Computed values

WO3 (Cmcm, orthorhombic) by r²SCAN => atomic volume 12.9 Å3/atom [experiment: WO3 (P21/c): volume 13.22 Å³/atom (diffraction)]
KAuSe (Pmma, orthorhombic) by r²SCAN+rVV10 => lowest zone-center optical phonon frequency 29 cm⁻¹, maximum zone-center phonon frequency with LO-TO splitting 253 cm⁻¹
In3VSe4 (I-43m, cubic) by PBE => atomic volume 29.0 Å3/atom
CrVO4-type InPO4 (Cmcm, orthorhombic) by r²SCAN => ε∞ (r2SCAN) 3.05